DFT results

monoclinic Li2Al2SeTe3 (space group C2, no. 5) | CAM-B3LYP | K_0: 33 GPa
tetragonal NaCd2InS4 (space group I-42m, no. 121) | r2SCAN+D4 | atomic volume: 25.7 Å³ per atom
trigonal Hf2TaS2Se4 (space group P3m1, no. 156) | rVV10 | formation energy: -1.20 eV per atom
Nb4RuAlC2 (space group P-6m2) | PET-OMat-S (machine-learned potential) | c44: 81.99 GPa | Poisson's ratio (Hill): 0.290 | v_L (polycrystal): 6.548 km s⁻¹ | v_t (polycrystal): 3.561 km s⁻¹ | Debye temperature from elastic wave velocities: 485.5 K
tetragonal CaNi2Ge2 (space group I4/mmm, no. 139) | HISS | DOS within ~0.2 eV of E_F: 0.424 states/eV per atom
cubic gold(I) sulfide (space group Pn-3m, no. 224), at p = 1 GPa | GW (G0W0@PBEsol) | computed VBM–CBM gap: 2.77 eV
monoclinic ZrTiSe4Br4 (space group C2, no. 5) | HSE06+D3(BJ) | computed VBM–CBM gap: 1.69 eV
Ag7Sn (space group Fm-3m), +1.5% biaxial strain in the (111) plane, other dimensions held | SevenNet-0 (machine-learned potential) | lowest optical phonon frequency at Γ (imaginary shown as negative): 50.32 1/cm
Ba2CoAgN (space group P4/mmm) | TM | DOS within ~0.4 eV of E_F: 0.487 states/eV per atom
YRuZn2 (space group I4/mmm) | r²SCAN | 300 K lattice-scattering resistivity in the basal plane: 16.33 uOhm cm | ρ_c (phonon-limited, 300 K): 21.14 uOhm cm | electron-phonon coupling strength λ: 0.333 | electron mean free path λ (300 K): 8.521 nm
trigonal Ba2SrAs2 (space group P-3m1, no. 164) | HSE06 | atomic volume: 36.4 Å³ per atom
monoclinic Hg2Sn2BiAs3 (space group C2, no. 5) | optB86b-vdW | DOS within ~0.4 eV of E_F: 0.140 states/eV per atom
tetragonal Mg4LaAg (space group P4/mmm, no. 123) | HSE06 | computed VBM–CBM gap: 0.00 eV
monoclinic GeFBr (space group C2/m, no. 12) | rVV10 | atomic volume: 23.8 Å³ per atom
tetragonal Hf3Nb5Ru4 (space group I4/mmm, no. 139), uniaxially strained by +2% along [001] | HSE06 | atomic volume: 17.3 Å³ per atom
SrPt3Al2 (space group P6/mmm) | HSE06 | atomic volume: 18.2 Å³ per atom [observed: volume = 18.02 Å³/atom (293 K, diffraction)]
monoclinic CdGe2ZnO4 (space group Pm, no. 6) | MACE-MPA-0 (machine-learned potential) | highest phonon frequency at q = 0 for the cell used in the calculation: 575.4 1/cm
hexagonal WTaCu2 (space group P-6m2, no. 187) | HSE06 | formation energy: 0.46 eV per atom
rhombohedral ordered In0.75Al0.25As (space group R3m, no. 160), uniaxially strained by +1.6% along [11-20] | r²SCAN | strain energy per atom: 1.787 meV/atom | σ_uniaxial (tensile > 0): 1.316 GPa
Ge3Si (space group P-4m2), at 2 GPa | PBEsol (remark: without LO-TO splitting) | top zone-centre optical mode: 405 1/cm
trigonal InAl2As2Sb (space group P3m1, no. 156) | MS2 | formation energy: -0.34 eV per atom
triclinic Ga2Sb2TeS3Se2 (space group P1, no. 1) | r²SCAN | lowest optical phonon frequency at Γ (imaginary shown as negative): 40.32 1/cm
tetragonal BaMgO2 (space group P4/nmm, no. 129), at p = 16 GPa | SCAN0 | computed smallest direct gap: 5.498 eV
NaHTe (space group P21/m) | vdW-DF3-opt2 | lowest optical phonon frequency at Γ (imaginary shown as negative): -128.7 1/cm